{"compound": "CoMnNa₂As₂", "space_group": "P-4m2", "system": "neutral Vac_Mn defect, supercell of 24 atoms", "method": "GGA-PBEsol", "remark": "doubtful", "average outward breathing displacement of the defect's nearest neighbours [Å]": -0.167, "max. displacement of host atoms [Å]": 0.247}
{"compound": "TiZrSi₂Ge₂", "space_group": "P2", "method": "PET-OMat-S (machine-learned potential)", "polycrystalline shear modulus in the Voigt-Reuss-Hill approximation [GPa]": 81.53, "Hill-averaged Young's modulus [GPa]": 198.2, "VRH Poisson's ratio": 0.215, "polycrystalline longitudinal elastic wave velocity vl [km s⁻¹]": 6.264, "S-wave velocity of the polycrystalline material [km s⁻¹]": 3.773, "Debye temperature (elastic) [K]": 488.4}
{"compound": "BiSb₃Se₂Te₄", "space_group": "Cm", "system": "2D form, number of layers: 1", "method": "PBE0@PBE", "theoretical band-gap energy [eV]": 1.60}
{"compound": "beta-Ta₂N", "method": "GGA-PBEsol", "cell volume per atom [Å³/atom]": 13.1}
{"compound": "orthorhombic CaCl₂(010) slab", "space_group": "Pnnm", "system": "13.0 Å thick film", "method": "GGA-PBE", "theoretical minimum direct band gap [eV]": 5.390, "observed": "bulk CaCl2 (Pnnm): band gap 10.5 eV (single crystal, XPS and quantum yield)"}
{"compound": "TiLuN₂(110) slab", "space_group": "P4/mmm", "system": "4.5 Å thick film", "method": "GGA-PBEsol", "electronic density of states near the Fermi level (within about 0.2 eV) [states/eV per atom]": 0.504}
{"compound": "Cd2SeTe", "space_group": "P3m1", "system": "(11-20) surface, 8.9 Å film", "method": "GGA-PBEsol", "avg. NN distance rNN [Å]": 2.642, "slab thickness d between the centres of the outermost atoms [Å]": 7.461, "minimum interatomic distance [Å]": 2.571}
{"compound": "MgAg", "space_group": "R-3m", "system": "neutral C interstitial, 32-atom cell", "method": "GGA-PBE", "electronic density of states near the Fermi level (within about 0.4 eV) [states/eV per atom]": 0.302}
{"compound": "VSeTe", "space_group": "P-6m2", "system": "neutral Te_Se defect, supercell of 24 atoms", "method": "PBE+D3(BJ)", "average outward breathing displacement of the defect's nearest neighbours [Å]": 0.069, "max. displacement of host atoms [Å]": 0.069}
{"compound": "HfTi2TaSi8", "space_group": "Pm", "system": "neutral Si vacancy (site 3 of 8), 24-atom cell, from the pure elements", "method": "SevenNet-0 (machine-learned potential)", "E_f [eV]": 1.11}
{"compound": "SnSb2S2Te2", "space_group": "R3m", "method": "rev-vdW-DF2", "unit-cell parameter a [Å]": 4.160, "unit-cell parameter c [Å]": 39.26}
{"compound": "HfVS₄", "space_group": "P2/m", "method": "LDA", "theoretical band-gap energy [eV]": 0.00}
{"compound": "rhombohedral Bi", "method": "LDA", "unit-cell parameter a [Å]": 4.502, "unit-cell parameter c [Å]": 11.49, "ρ_calc [g cm⁻³]": 10.32, "avg. NN distance rNN [Å]": 3.064, "minimum interatomic distance [Å]": 3.064, "observed": "a = 4.55, c = 11.86 Å (trigonal), density 9.8 g/cm³ (native bismuth)"}
{"compound": "HfTe2", "system": "neutral Hf vacancy in a sheet, 36-atom cell", "method": "GGA-PBEsol", "height difference Δz between the highest and lowest atoms [Å]": 3.586, "average outward breathing displacement of the defect's nearest neighbours [Å]": -0.039, "max. displacement of host atoms [Å]": 0.072}
{"compound": "Ti₂CN", "space_group": "P4/mmm", "method": "LDA", "electronic density of states near the Fermi level (within about 0.2 eV) [states/eV per atom]": 0.310, "average vF [10⁵ m/s]": 6.043}
{"compound": "MnP-type NiGe(001) slab", "system": "8.6 Å thick film", "method": "LDA", "electronic density of states near the Fermi level (within about 0.2 eV) [states/eV per atom]": 0.492}
{"compound": "low cristobalite (SiO₂)", "system": "(001) face, 8.6 Å thick film", "method": "GGA-PBE", "CBM depth below vacuum [eV]": 4.16, "observed": "SiO2 (amorphous): electron affinity 0.9 eV (298 K)"}
{"compound": "Hf3ZrN4", "space_group": "Pmmm", "method": "r²SCAN", "unit-cell parameter a [Å]": 3.199, "lattice constant b [Å]": 4.532, "unit-cell parameter c [Å]": 6.418}
{"compound": "IrLaGe", "space_group": "I4₁md", "system": "Pb_Ir defect, 1 of 10 replaced", "method": "r²SCAN", "substitution energy E_sub [eV]": 1.36}
{"compound": "Al₂CS(11-20) slab", "space_group": "R-3m", "system": "9.6 Å thick film", "method": "PBE+D4", "CBM depth below vacuum [eV]": 4.62}
{"compound": "ordered Ge₁.₅Si₁.₅N₄", "space_group": "R3", "system": "S_N defect (next to 3 Si), 1 of 16 replaced", "method": "PBE+D3(BJ)", "remark": "doubtful: it includes the strain energy of another functional's geometry", "substitution energy E_sub [eV]": 3.31}
{"compound": "β-Ga₂O₃(100) slab", "system": "17.9 Å thick film", "method": "revPBE", "CBM depth below vacuum [eV]": 4.53, "observed": "electron affinity 4 eV (single crystal, (100) face, photoemission spectroscopy)"}
{"compound": "SnGaInMgN₄", "space_group": "Pm", "method": "GGA-PBEsol", "bulk elastic modulus [GPa]": 140}
{"compound": "NbMnSi₂(001) slab", "space_group": "P2₁", "system": "9.5 Å thick film", "method": "MACE-MPA-0 (machine-learned potential)", "surface energy per unit area [J/m^2]": 2.13}
{"compound": "WC-type MoP(11-20) slab", "system": "6.4 Å thick film", "method": "RPBE", "electronic density of states near the Fermi level (within about 0.2 eV) [states/eV per atom]": 0.747}
{"compound": "ZrHf₃SSe₇", "space_group": "Cm", "system": "2D form, number of layers: 1", "method": "GGA-PBE", "valence band maximum below the vacuum level [eV]": 5.73}
{"compound": "In2PSb", "space_group": "P3m1", "method": "PET-OMat-S (machine-learned potential)", "formation enthalpy [eV per atom]": -0.11}
{"compound": "antifluorite Li2S", "space_group": "Fm-3m", "system": "(110) surface, 8.1 Å film", "method": "HSE06@PBE", "valence band maximum below the vacuum level [eV]": 6.08}
{"compound": "Ta₅Sb₄", "space_group": "I4/m", "method": "r2SCAN+rVV10", "electronic density of states near the Fermi level (within about 0.4 eV) [states/eV per atom]": 0.357}
{"compound": "ordered GaTe₀.₅Se₀.₅", "space_group": "P3m1", "method": "revPBE+D3(BJ)", "remark": "doubtful: it includes the strain energy of another functional's geometry", "formation enthalpy [eV per atom]": -0.41}
{"compound": "Janus SnSSe", "system": "2D form, layer count 4", "method": "PBE+D3(BJ)", "average electron effective mass [mₑ]": 0.36}
{"compound": "Ni₅Pt₂", "space_group": "R-3m", "method": "GGA-PBE", "remark": "doubtful: it includes the strain energy of another functional's geometry", "formation enthalpy [eV per atom]": 0.03}